Computed values

We ran r²SCAN on InO$_{6}$Sc$_{2}$Ti (R3) (pressure: 2 GPa) and found that its net moment is 0.10 μB per atom.
When FePt$_{3}$Zn$_{2}$ (P4/mmm) is calculated with GGA-PBEsol, the net moment is 0.60 μB per atom.
We ran HSE on HfFe2Al (Fm-3m) (+1% uniaxial strain along [110]) and found that its net moment is 0.25 μB per atom.
We ran GGA-PBEsol on CoAu5In2 (Pmm2) and found that its net moment is 0.17 μB per atom.
We ran rMGGAC on Fe$_{2}$In (P$\bar{3}$m1) and found that its net moment is 1.75 μB per atom.
We ran MN15-L on Ti4VSn3 (I4/mmm) and found that its net moment is 0.01 μB per atom.
We ran GGA-PBEsol on NbNi$_{7}$ (Fm$\bar{3}$m) (remark: doubtful) and found that its net moment is 0.06 μB per atom.
We ran GGA-PBEsol on L10 NiFe (P4/mmm) (+0.75% uniaxial strain along [110]) and found that its net moment is 1.58 μB per atom. Experimentally, unstrained Fe0.5Ni0.5 (alloy, Fm-3m) has a saturation moment per atom of 1.69 μB (experimental value quoted from Swartzendruber et al.).
When epsilon-Co (P4$_{1}$32) ((001) plane strained biaxially by -3.6%) is calculated with r²SCAN, the net moment is 1.76 μB per atom. Experimentally, unstrained Co (hexagonal, P63/mmc) has a saturation moment per atom of 1.71 μB (low temperature).
We ran GGA-PBEsol on F$_{6}$MoNaRb (P312) and found that its net moment is 0.22 μB per atom.
When Fe$_{4}$MgTi$_{3}$ (R$\bar{3}$m) is calculated with vdW-DF-C09, the net moment is 0.21 μB per atom.
When Co$_{4}$MnNb (F$\bar{4}$3m) is calculated with GGA-PBEsol, the net moment is 1.18 μB per atom.
We ran LDA on Se$_{10}$Sn$_{3}$V$_{2}$ (P$\bar{3}$m1) and found that its net moment is 0.15 μB per atom.
When Co$_{2}$MnZn (Fm$\bar{3}$m) is calculated with HSE, the net moment is 1.84 μB per atom.
We ran optB86b-vdW on Mn$_{2}$Zn$_{3}$Zr (P4/mmm) (remark: not the ground state) and found that its net moment is 1.00 μB per atom.
We ran TPSS on FeGa$_{6}$Zn$_{6}$ (C2/m) and found that its net moment is 0.08 μB per atom.
We ran HSE on K2MnF4 (I4/mmm) and found that its net moment is 0.71 μB per atom.
We ran HSE on AsMnS$_{4}$ (C2/m) (moments aligned ↑↑↓) and found that its net moment is 0.15 μB per atom.
When CuFe (P4/mmm) is calculated with TPSS, the net moment is 1.38 μB per atom. Experimentally, CuFe (alloy, Fm-3m) has a saturation moment per atom of 1.162 μB (0 K, saturation magnetization).
We ran BEEF-vdW on Co$_{5}$Fe$_{2}$Ni (I4/mmm) and found that its net moment is 1.76 μB per atom.
We ran LDA on V2S3Se (P3m1) and found that its net moment is 0.14 μB per atom.
We ran LDA on Cu$_{3}$V (P6$_{3}$/mmc) (lattice parameters set to VPd$_{3}$ values) and found that its net moment is 0.54 μB per atom.
When CoFeSi (Pnma) ((010) plane strained biaxially by +2.4%) is calculated with LDA, the net moment is 0.24 μB per atom.
When Au$_{3}$Pd$_{4}$V (Fmmm) is calculated with vdW-DF2, the net moment is 0.00 μB per atom.